DFT results

compound; symmetry; case; theory; remark; result; experimental value
Mg4TeSe2S; Pmn2_1, No. 31; -; r2SCANh; without LO-TO splitting; highest zone-center phonon 338 cm⁻¹; -
intermetallic V5Mo; P-3m1, No. 164; -; DFT (r2SCAN); -; bulk modulus 158 GPa; -
zirconium tin oxide ZrSnO4; P2/c, No. 13; temperature: 300; DFT (r2SCAN); -; lattice thermal conductivity along c at 300 K by the Boltzmann equation in r2SCAN 13.66 W/(m K); -
NiV3S6; P-1; -; DFT (r2SCAN); -; "largest atomic moment 1.38 μB; magnetisation 0.21 T; size of the spin polarisation at Fermi level 100 %"; -
cesium sodium indium chloride; Fm-3m, No. 225; -; DFT (r2SCAN); -; "density 3.46 g/cm³; energy above competing phases -18 meV/atom; cohesive energy 3.24 eV/atom"; -
Rb2Sb4S7; P2_1/c, No. 14; -; HSEsol, of the electrons alone, at long wavelengths; -; "refractive index 2.645; birefringence 0.592"; -
CuAu-ordered Ga2AsP(100) slab; -; -; DFT (r2SCAN); -; surface energy 0.80 J/m²; -
magnesium cadmium selenide Mg2CdSe3; Cc, No. 9; -; G0W0 with spin-orbit coupling; -; computed band gap 3.43 eV; -
intermetallic MgGaAl(100) slab; Pnma, No. 62; -; DFT (r2SCAN); -; surface energy 0.83 J/m²; -
calcium indium antimonide Ca5In2Sb6; Pbam, No. 55; -; MPB, on r2SCAN+rVV10 with the gap of HSE06; the shortest wavelength that was tried; shortest wavelength at which a waveguide's dispersion is anomalous 2184 nm; -
ScBe3As3; R-3; -; the Bethe-Salpeter equation for an X-ray absorption spectrum (on r2SCAN's bands); -; cross-section at the first peak of the Be K edge by the Bethe-Salpeter equation 5.40 Mb; -
bismuth indium telluride BiInTe2; R-3m, No. 166; -; DFT (r2SCAN); -; formation energy -0.29 eV per atom; -
sodium silver gallium oxide NaAgGa2O4; P-3m1, No. 164; -; r2SCANh; -; volume 11.0 Å³ per atom; -
chalcopyrite copper aluminum telluride; -; temperature: 300, grain: 20, mass of: Al, mass: 69.7; Boltzmann equation in r2SCAN, with Al's mass set to 69.7; -; "share of the lattice thermal conductivity that is tunnelling between modes at 300 K by the Boltzmann equation in r2SCAN, with one element's mass changed 1.07 %; share of the heat-carrying phonons' scattering that is by four-phonon collisions at 300 K by the Boltzmann equation in r2SCAN, with one element's mass changed 16.2 %; free path beyond which half of the heat is carried at 300 K by the Boltzmann equation in r2SCAN, with one element's mass changed 187.2 nm; lattice thermal conductivity along a at 300 K by the Boltzmann equation in r2SCAN, with one element's mass changed 10.94 W/(m K); lattice thermal conductivity along b at 300 K by the Boltzmann equation in r2SCAN, with one element's mass changed 10.94 W/(m K); lattice thermal conductivity along c at 300 K by the Boltzmann equation in r2SCAN, with one element's mass changed 11.08 W/(m K)"; -
copper iron gold oxide CuFeAu2O4; P2/m, No. 10; -; r2SCAN+U; -; bulk modulus 164 GPa; -
copper beryllium tin telluride Cu2BeSnTe4; I-4, No. 82; (112) surface; DFT (r2SCAN); may be polar; surface energy 0.38 J/m²; -
Na2In2GeS6; Cc, No. 9; -; r2SCAN+rVV10; -; magnetic moment 0.00 μB per atom; -
TlNbB2O6; Pna2_1, No. 33; -; DFT (r2SCAN); -; electronic permittivity by r2SCAN 3.76; -
LiLuSe2; R-3m; -; DFT (r2SCAN); -; magnetic moment 0.00 μB per atom; -
barium manganese phosphide BaMn2P2; I4/mmm, No. 139; -; DFT (r2SCAN); -; "largest atomic moment 3.70 μB; magnetisation 0.00 T"; ordered moment 4.2 μB (ThCr2Si2-type tetragonal, powder, for Mn, neutron diffraction)
BaAl2Ti2O8; P-3; -; DFT (r2SCAN); -; "lattice thermal conductivity along a at 300 K by the Boltzmann equation in r2SCAN 4.36 W/(m K); lattice thermal conductivity along b at 300 K by the Boltzmann equation in r2SCAN 4.36 W/(m K); lattice thermal conductivity along c at 300 K by the Boltzmann equation in r2SCAN 2.43 W/(m K); free path beyond which half of the heat is carried at 300 K by the Boltzmann equation in r2SCAN 8.3 nm; mean lattice thermal conductivity with one isotope of each element at 300 K by the Boltzmann equation in r2SCAN 3.73 W/(m K); share of the heat-carrying phonons' scattering that is by four-phonon collisions at 300 K by the Boltzmann equation in r2SCAN 9.9 %"; -
Zn2Sn2AsP3; C2, No. 5; -; r2SCANh; -; formation energy -0.28 eV per atom; -
Ti6O2N; P-31m; -; DFT (r2SCAN); -; formation energy -1.79 eV per atom; -
titanium niobium carbide Ti3NbC4; Cmmm, No. 65; -; r2SCAN+rVV10; -; frequency of ⁹³Nb's highest NQR line 0.99 MHz; -
Gd2MgPtO6; P21/c; -; DFT (r2SCAN); -; "shear modulus 76 GPa; Young's modulus 200 GPa"; -
silicon monoselenide; Pnma, No. 62; -; DFT (r2SCAN); -; computed Kane energy of the transition across the least direct gap 0.22 eV; -
Cu2GeSeS2; Cc, No. 9; -; r2SCAN+rVV10 with independent particles and HSE06's gap, at long wavelengths; -; "long-wave birefringence by independent particles 0.125; long-wave refractive index by independent particles 3.18"; -
intermetallic YScZn; P4/nmm, No. 129; wavelength: 633, thickness: 10; PBEsol, from the optical spectrum; -; plasma energy of the free electrons 2.45 eV; -
A15 Ta3Sb; -; -; DFT (r2SCAN); -; "ratio of the second-greatest to the greatest of the three principal plasma energies 1; share of sunlight that a flat surface absorbs 43 %; transmittance of daylight through a film 10 nm thick 18 %; plasmonic quality −ε1/ε2 at 633 nm 0.00; reflectance at 633 nm 55 %; contrast of the reflectance between polarisations at 633 nm 0 points"; -
NiAs-type CuSn; -; -; DFT (r2SCAN); -; bulk modulus 90 GPa; -
Cu2MgSiSe4; Pmn21; -; HSE06+D3; -; formation energy -0.65 eV per atom; -
Lu2W3O12; Pbcn; -; r2SCANh, of the electrons alone, at long wavelengths; -; "birefringence 0.019; refractive index 1.631"; -